We ran GW (G0W0@PBE) on Ba₂ZrTiO₆ (space group P4mm) and found that its computed VBM–CBM gap is 4.02 eV. In the lab, Ba2ZrTiO6 (alloy, Pm-3m) shows a band gap of 3.3 eV (diffuse reflectance).
We ran optB88-vdW on Al₇As₄Sb₃ (space group R3m) (+1% (0001) biaxial strain, out-of-plane dimension fixed) and found that its computed VBM–CBM gap is 0.42 eV. Experiment gives Al7As4Sb3 (alloy, F-43m) a band gap of 1.64 eV (film, photocurrent spectrum).
We ran DFT (PBE) on Mg₂CdHg₂Te₅ (space group I4̄m2) (biaxial ε∥ = +1.5%, (110) plane) and found that its computed VBM–CBM gap is 0.57 eV.
When cubic perovskite RbZnF₃ (space group Pm3̄m) (biaxial ε∥ = +2%, (110) plane) is calculated with DFT (PBEsol), the computed VBM–CBM gap is 3.60 eV.